According to WC, rhombohedral Y2Sc2GaN5 (No. 160) (on the lattice of Y2Sc2InN5) has a calculated band gap of 0.48 eV.
At the MS2 level, NiAs-type titanium monoarsenide (+0.8% biaxial strain in the (0001) plane) shows a calculated band gap of 0.00 eV.
Experimentally, TlCl (Pm-3m) has a band gap of 3.22 eV (indirect). At the HSE06@PBE level, orthorhombic TlCl (thallium monochloride) (No. 63) shows a calculated band gap of 2.90 eV.
Experimentally, unstrained HfAl3 (I4/mmm) has a band gap of 0 eV (metallic, no gap). According to r2SCAN, D023 hafnium trialuminide (+1.5% biaxial strain in the (100) plane) has a calculated band gap of 0.00 eV.
According to LDA (VWN), SnTiTe4 (P-3m1) (at 1.5 GPa) has a calculated band gap of 0.00 eV.
According to WC, cubic TaC (tantalum(IV) carbide) (No. 216) (+2.25% shear strain between [001] and [110]) has a calculated band gap of 0.00 eV.
As measured, AgGaO2 (α, delafossite, R-3m) has a band gap of 2.38 eV. According to r2SCAN, 2H-silver gallate (No. 194) has a calculated band gap of 0.97 eV.
At the HSE06@PBE level, tetragonal Ca2BiTaO6 (No. 87) shows a calculated band gap of 3.74 eV.
At the PBEsol level, monoclinic GeSiN2O (No. 4) (+2% uniaxial strain along [010]) shows a calculated band gap of 3.59 eV.
In experiments on HfO2 (monoclinic, P21/c), the band gap is 6.0 eV (approximate). According to rSCAN, t-hafnium(IV) oxide has a calculated band gap of 5.17 eV.
Experiment gives unstrained EuO (Fm-3m) a band gap of 1.12 eV. At the LAK level, cubic EuO (europous oxide) (No. 225) (+1% uniaxial strain along [111]) shows a calculated band gap of 0.00 eV.
According to r2SCAN, PrFeS3 (Pm-3m) has a calculated band gap of 0.00 eV.
According to PBE0@PBE, a sheet of TlI (thallium monoiodide) (+3% biaxial strain in its plane) has a calculated band gap of 4.34 eV.
At the HSE06 level, orthorhombic TiSi2O6 (No. 21) (at 3 GPa) shows a calculated band gap of 6.18 eV.
According to PBEsol, tetragonal CuZnO2 (No. 123) has a calculated band gap of 0.00 eV.
According to HSE06, a sheet of GeS (germanium(II) sulfide) has a calculated band gap of 1.84 eV.
In experiments on unstrained GeBi4Te7 (P-3m1), the band gap is 0.21 eV (powder, temperature dependence of resistivity in the intrinsic region). According to HSE06, trigonal GeBi4Te7 (No. 164) (-1.5% uniaxial strain along [0001], other dimensions held) has a calculated band gap of 0.65 eV.
According to PBE0@PBE, tetragonal WTeO6 (No. 87) has a calculated band gap of 3.37 eV.
At the PBE level, Pb2TeS (R-3m) (-1.5% biaxial strain in the (0001) plane) shows a calculated band gap of 0.42 eV.
At the LDA level, tetragonal BaSnBr4 (No. 129) shows a calculated band gap of 2.37 eV.
At the HSE06@PBE level, rhombohedral LuGa2AlS6 (No. 146) (+4.5% biaxial strain in the (0001) plane, other dimensions held) shows a calculated band gap of 1.52 eV.
According to PBE, tetragonal Ruddlesden-Popper Sr3Hf2O7 (+1% uniaxial strain along [110]) has a calculated band gap of 3.75 eV.
Experiment gives unstrained MnSe (NaCl type, Fm-3m) a band gap of 2.5 eV. At the HSE06 level, rhombohedral MnSe (manganese monoselenide) (No. 166) (+2% biaxial strain in the (0001) plane) shows a calculated band gap of 2.61 eV.
At the HSE06@PBE level, a sheet of MoSe2 (molybdenum(IV) selenide) (+1% biaxial strain in its plane) shows a calculated band gap of 1.78 eV.
At the PBEsol level, SrVBi2 (I4/mmm) (-0.5% biaxial strain in the (001) plane) shows a calculated band gap of 0.00 eV.
At the PBE level, tetragonal VWO5 (No. 107) (on the lattice of HfWO5) shows a calculated band gap of 0.00 eV.
According to PBEsol, monoclinic AuAg9InGe (No. 6) has a calculated band gap of 0.00 eV.
At the HSE06 level, hexagonal PbCdSSe (No. 186) (-2.25% uniaxial strain along [0001]) shows a calculated band gap of 1.83 eV.
As measured, Cd0.5Zn0.5S0.5Se0.5 (wurtzite, P63mc) has a band gap of 2.45 eV (film, 300 K, optical transmission). According to PBE0+D4, orthorhombic CdZnSeS (No. 25) (-2% biaxial strain in the (001) plane) has a calculated band gap of 2.52 eV.
When unstrained CsOs2O6 (β-pyrochlore, Fd-3m) is measured, the band gap is 0 eV (a metal, no gap). At the PBE level, cubic CsOs2O6 (No. 227) (+1% uniaxial strain along [001]) shows a calculated band gap of 0.00 eV.
According to RPBE, monoclinic YScAlInN4 (No. 8) (+2.4% uniaxial strain along [001]) has a calculated band gap of 1.52 eV.
According to GFN1-xTB (tight binding), trigonal Ge2Si9C (No. 156) (+0.8% biaxial strain in the (0001) plane) has a calculated band gap of 0.00 eV.